DFT results

WAl6Ge in #200; DFT-r2SCAN; ΔEf -0.1 eV per atom
NaAsF6 in Fm-3m, (210) surface; DFT-r2SCAN; surface energy per unit area 0.2 J m-2
Ca5(BO3)3F in #8; diffusion Monte Carlo on cohesion (with LDA's fixed nodes, against r2SCAN); diffusion Monte Carlo correction to the cohesive energy -0.10 eV per atom
Sr3MgO4 in Amm2; DFT-r2SCAN; ρ_calc 4.51 g/cc; E_compound − E_competing phases 183 meV per atom; E_coh 5.10 eV per atom
ordered TeBrCl in #1; r2SCAN+rVV10; atomic volume 31 A^3/atom
Ca2CoRu3Ge4 in #115; r2SCAN+DMFT at 600 K with a fixed double counting, paramagnetic; DMFT-calculated electronic gap of the paramagnet 0.0 eV; ratio of the DMFT effective mass to the band mass 1.17; instantaneous local moment (DFT+DMFT) 1.445 μ_B; long-time local moment from DMFT 0.13 μ_B
HfTa2B4 in Immm; DFT-HSE06; Heyd–Scuseria–Ernzerhof (HSE06) bulk modulus B 290 GPa; shear modulus (HSE06) 246 GPa; Young's modulus E from the HSE06 hybrid functional 575 GPa
α-Ca2SiO4 in #164; DFT-HSE06; computed bandgap 5.1 eV
YMoO3 in #62; r2SCAN+U+rVV10; largest local moment 1.66 μ_B; net magnetization 0.00 T; energy of the lowest non-ferromagnetic order relative to the ferromagnetic state -64 meV per magnetic atom
Na2Ti2O5 in #12, (201) slab; DFT-r2SCAN; surface energy per unit area 0.6 J m-2
CrOs3 in #221; DFT-r2SCAN; atomic volume 14 A^3/atom
α-NaAlO2 in #166; DFT-r2SCAN; ρ_calc 3.62 g/cc; E_compound − E_competing phases 29 meV per atom; E_coh 5.37 eV per atom [lab value: density 3.61 g/cm³ (α-NaFeO2 type, high-pressure form, synthesised at 110 kbar and 900 C)]
Ba2CoGe2O7 in #15; PBEsol+DMFT at 600 K; proportion of states on the magnetic ions at that gap's poorer edge 0.00 %
ZrIrSb in #216, (100) slab; DFT-r2SCAN; surface energy per unit area 2.0 J m-2
Bi3SbS6 in #11, light: 450, lifetime: 1, gap: HSE06, bands: semilocal; a photovoltaic cell's simulation (drift-diffusion, with HSE06's gap and AMSET on r2SCAN's bands); optical-to-electrical conversion efficiency under 450 nm laser irradiation 36.4 %; open-circuit voltage under 450 nm laser illumination 1.19 V; short-circuit responsivity under a 450 nm laser 362 mA/W; FF (laser, λ = 450 nm) 84 %
Ag3Zr2F14 in C2/m; DFT-r2SCAN; atomic volume 15 A^3/atom
HgC4H10S2 in #15; r2SCAN+D4; ΔEf -0.2 eV per atom
C15 LaPt2, compare: mixture; DFT-PBEsol; volume calculated with the PBEsol functional 19.39 A^3/atom; PBEsol formation enthalpy ΔHf at 0 K -1.072 eV per atom [lab value: volume 19.63 Å³/atom (diffraction)]
calcium ferrite-type CaAl2O4; r2SCAN+rVV10; modulus of rigidity 141 GPa; Young's modulus 344 GPa
DyCr2Si2C in P4/mmm, u: 5.3, double counting: fixed, bands: r2scan, kelvin: 600; r2SCAN+DMFT at 600 K with U = 5.3 eV and a fixed double counting, paramagnetic (remark: 4f levels left out; 4f moments left out); DMFT-calculated electronic gap of the paramagnet 0.0 eV; ratio of the DMFT effective mass to the band mass 1.42; γ per formula unit (DMFT) 13.3 mJ/(mol K²); largest long-lived local moment of the paramagnet along a single axis from dynamical mean-field theory 0.38 μ_B; largest single-axis instantaneous local moment from dynamical mean-field theory 1.87 μ_B
Na3ScCl6 in #14; DFT-r2SCAN; bulk modulus K 25 GPa
wurtzite ZnTe in P63mc; DFT-r2SCAN; magnetic moment per atom 0.0 μ_B/atom
double perovskite Ba2MnMoO6, double counting: following, kelvin: 600; PBEsol+DMFT at 600 K; DMFT magnetic-ion character of the band-edge states (lesser of the two edge values, 0 if there is no gap or a broad band defines it) 0.00 %
CdGeN2 in Pna21, (010) surface; r2SCAN+rVV10; surface energy per unit area 1.9 J m-2